Calculated properties

With PET-MAD-S 1.6 (machine-learned potential), we obtain for aluminum nitride (AlN) a cell volume per atom of 10 Å^3/atom. Experiment gives it a volume of 10.43 Å³/atom (diffraction). Calculations on zirconium vanadium nitride (Zr2VN3) (space group P-3m1) with MACE-MPA-0 (machine-learned potential) yield an incompressibility of 235 GPa.